Computed values

compound; symmetry; case; theory; remark; result; observed
Nb3HfCN2; Imm2, orthorhombic; -; HSE06; -; calculated band gap 0.00 eV; -
Al2BaB2O7; R32, rhombohedral; constrained to the BaSb2B2O7 lattice; HSE06; -; calculated smallest direct gap 4.237 eV; unstrained Al2BaB2O7 (R32): optical gap = 6.19 eV
RbLiCd3O4; Cm; -; PBEsol; -; volume 15.3 Å³/atom; -
AgHSe; Aem2, orthorhombic; -; PBEsol+D3(BJ); without LO-TO splitting; highest zone-center phonon 2198 cm-1; -
argutite (germanium oxide); -; -1% uniaxial deformation along [110]; r2SCAN-L; -; "energy relative to the unstrained cell 1.416 meV/atom; uniaxial stress, positive in tension -4.402 GPa"; -
Hf2CsN3; P-3m1, trigonal; -; r2SCAN; -; calculated band gap 1.40 eV; -
PtIr5; Cmmm, orthorhombic; (001)-plane biaxial strain: -1%; r2SCAN; -; volume 14.2 Å³/atom; -
ZnPt2Au; I-4m2, tetragonal; -; PBEsol; -; formation energy -0.19 eV/atom; -
Al2In4PSb5; P3m1, trigonal; -; mBEEF; -; volume 31.5 Å³/atom; -
GaLiSSe; I2_12_12_1, orthorhombic; (010)-plane biaxial strain: -3%; HSE06+BSE; -; refractive index at 589 nm with excitons 2.577; -
Zn2Ag4ScYSr2; C222, orthorhombic; -; PBEsol; without LO-TO splitting; highest zone-center phonon 200 cm-1; -
AgCo2Ru; P3m1, trigonal; -; optB86b-vdW; -; volume 13.1 Å³/atom; -
In3BN4; P-43m; -; sX-LDA; -; calculated smallest direct gap 0.984 eV; -
Sr2CsSbO; P4/mmm, tetragonal; -; MACE-MPA-0 (machine-learned potential); -; lowest optical phonon at the zone centre (negative if imaginary) -49.50 cm⁻¹; -
Cd2Pt; Fm-3m, cubic; -; r2SCAN+SOC; -; volume 21.6 Å³/atom; -
SrBaB2Se5; P1, triclinic; -; PBEsol; -; bulk modulus 16 GPa; -
Na2LiGaI4; I4/mmm; -; PET-OMat-S (machine-learned potential); -; bulk modulus 16 GPa; -
Al2CuAgSe4; I-4, tetragonal; under 4 GPa pressure; PET-OMAD-S+D3(BJ) (machine-learned potential); -; volume 20.9 Å³/atom; -
PdNbGe; P6_3/mmc, hexagonal; -; HSE06; without LO-TO splitting; highest zone-center phonon 247 cm-1; -
La4S2TeSeH4; C2/m, monoclinic; (001)-plane biaxial strain: +2.4%; HSE06; -; calculated band gap 2.81 eV; -
MnCdCl2; C2/m; -; HISS; -; volume 30.1 Å³/atom; -
InLaSe2; Pmn2_1, orthorhombic; -; LAK; -; electron effective mass 0.92 m_e; -
Au3Rb2CsP2; R-3m, rhombohedral; -; PBEsol; doubtful; "mean electronic relative permittivity 7.833; long-wavelength refractive index (mean over directions) 2.799"; -
Ir2Nb3Ti3; R32, rhombohedral; -; MACE-MPA-0 (machine-learned potential); -; "elastic constant C44 42.41 GPa; Poisson's ratio (Hill average) 0.392; longitudinal speed of sound in a polycrystal 4.854 km/s; transverse speed of sound in a polycrystal 2.045 km/s; elastic Debye temperature 271.1 K"; -
indium monosulfide; Fm-3m, cubic; -; r2SCAN+D3(BJ); -; "density of states within about 0.2 eV of the Fermi level 0.461 states/eV per atom; mean Fermi velocity 8.070 10⁵ m/s; energy relative to the R-3m structure 141.5 meV/atom"; -
A15 Mo3Al; Pm-3n; -; r2SCAN; -; volume 15.2 Å³/atom; -
Li2Ba2SbBi; P-6m2, hexagonal; -; PBEsol; -; "hole mass (harmonic mean over directions) 0.147 m_e; shear modulus (Hill average) 24.12 GPa; Young's modulus (Hill average) 57.67 GPa; elastic constant C11 69.89 GPa; elastic constant C12 13.08 GPa"; -
Sn2ZnMnO6; R3, rhombohedral; -; HISS; -; lowest optical phonon at the zone centre (negative if imaginary) 124.2 cm⁻¹; -
Al2Cs2Sb2S; C2/m, monoclinic; -; PBEsol; -; volume 33.0 Å³/atom; -
SnCaK2O4; P2/m, monoclinic; -; optB88-vdW; doubtful; hole mass (harmonic mean over directions) 1.298 m_e; -
Al3MgBa; I-4m2, tetragonal; -; r2SCAN; -; volume 25.2 Å³/atom; -
Co3Ni2; R-3m, rhombohedral; -; TM; -; magnetic moment 1.27 μB/atom; Co0.6Ni0.4 (alloy, Fm-3m): saturation moment per atom = 1.33 μB